First-principles data

Ge2N2O (Cmc21, no. 36) ((010) biaxial strain, ε = -1%) was studied in revPBE+D3(BJ), where its average electron effective mass equals 0.34 m_0.
Within DFT (PBE), Ba3O9Ti2Zr (Cmmm, no. 65) (-1.6% uniaxial deformation along [100]) is found to have a theoretical E_g of 1.96 eV.
GeSi (P3m1, no. 156) (under 4 GPa) was studied in GLLB-SC, where its harmonic average of the effective mass of holes over crystal directions equals 0.185 m_0.
Within PET-OMat-S (machine-learned potential), C3GeSi2 (I-4m2, no. 119) is found to have a bulk modulus of 192 GPa.
A sheet of LiO4Br was studied in LAK, where its theoretical direct gap E_g,dir equals 4.606 eV.
A sheet of HfSe2 (-0.8% biaxial strain in its plane) was studied in HSE06@PBE, where its electron affinity χ equals 4.63 eV.
In the lab, B2CaO6Sn (R-3) shows a volume of 10.96 Å³/atom (diffraction). Within PW91, dolomite-type B2CaO6Sn is found to have an average volume per atom of 11.3 A^3/atom.
Within DFT (PBEsol), CuZr (Cm, no. 8) ((001) biaxial strain, ε = -1%) is found to have a theoretical E_g of 0.00 eV.
As3Ga4In4P5 (Cm, no. 8) (-0.8% uniaxial deformation along [010]) was studied in DFT (PBE), where its lattice parameter a equals 14.33 Å, its unit cell dimension b equals 8.147 Å, its cell parameter along the c axis equals 7.162 Å, its D_calc equals 4.729 g/cc, its ⟨d_NN⟩ equals 2.466 Å and its smallest first-neighbour distance of arsenic equals 2.472 Å.
Co3GaNb2 (P63/mmc, no. 194) was studied in WC, where its N(E) within ~0.4 eV of E_F equals 1.282 states/eV per atom.
HfO8Ti2Zr (Cm, no. 8) was studied in LDA+U, where its theoretical E_g equals 3.65 eV.
Pt4S3Se5 (P3m1, no. 156) was studied in PBE+D3(BJ), where its formation energy equals -0.40 eV per atom.
Within DFT (PBEsol), Ag3Cu3Sn2 (Pmm2, no. 25) ((100) biaxial strain, ε = -1%) is found to have a maximum distance from Sn to its first-shell neighbors of 2.964 Å and an ε_⊥ (normal to the (100) plane) of 1.137 %.
HfO4Sn (P21212, no. 18) was studied in CHGNet 0.3.0 (machine-learned potential), where its average volume per atom equals 12.4 A^3/atom.
Within PET-MAD-S 1.6 (machine-learned potential), GeO8TiZr2 (Cm, no. 8) (under 20 GPa) is found to have an average volume per atom of 11.8 A^3/atom.
Cs2MnCl6 (Fm-3m) was studied in MACE-MPA-0 (machine-learned potential), where its bulk modulus equals 6 GPa.
Experimentally, Se2W (1H monolayer, P63/mmc) has a hole mass of 0.4 m_e (monolayer, doped, scanning SET compressibility). Within DFT-LDA, 2H-Se2W ((0001) biaxial strain, ε = +0.5%) is found to have a harmonic average of the effective mass of holes over crystal directions of 0.819 m_0, a total energy per atom referenced to zero strain of 0.741 meV per atom and a mean in-plane stress (negative in compression) of 1.206 GPa.
Mn2Ti Laves phase (+3% uniaxial deformation along [1-100]) was studied in DFT (PBEsol), where its N(E) within ~0.4 eV of E_F equals 1.294 states/eV per atom, its total energy per atom referenced to zero strain equals 5.112 meV per atom and its uniaxial tensile stress (negative in compression) equals 4.818 GPa.
Within DFT (PBE), Nb4ZrN5 (R-3m) (on the lattice of Hf4ZrN5) is found to have a N(E) within ~0.2 eV of E_F of 0.470 states/eV per atom.
As measured, TeZn (F-43m) has a volume of 28.08 Å³/atom (diffraction). Within r2SCAN meta-GGA, TeZn (P63mc, no. 186) is found to have an average volume per atom of 28.3 A^3/atom.
When unstrained BaO3Ti (R3m) is measured, the highest zone-centre phonon is 522 cm⁻¹ (single crystal, Raman scattering). rhombohedral BaO3Ti (-1.5% uniaxial deformation along [0001]) was studied in r2SCAN meta-GGA (remark: without LO-TO splitting), where its highest optical phonon frequency at Γ equals 524 cm-1.
Within r2SCAN meta-GGA, FePtNi2 (P-3m1) is found to have a N(E) within ~0.2 eV of E_F of 1.091 states/eV per atom, an average electron speed at the Fermi level of 3.048 10⁵ m/s, a spin polarization near the Fermi level of -70.85 % and a maximum site-projected spin moment of 3.044 Bohr magnetons.
FOV (P21/c, no. 14) (+1% uniaxial deformation along [001]) was studied in DFT (PBEsol), where its magnetic moment per atom equals 0.67 μ_B/atom.
Hf5WN6 (P4/mmm) was studied in SCAN, where its N(E) within ~0.4 eV of E_F equals 0.355 states/eV per atom.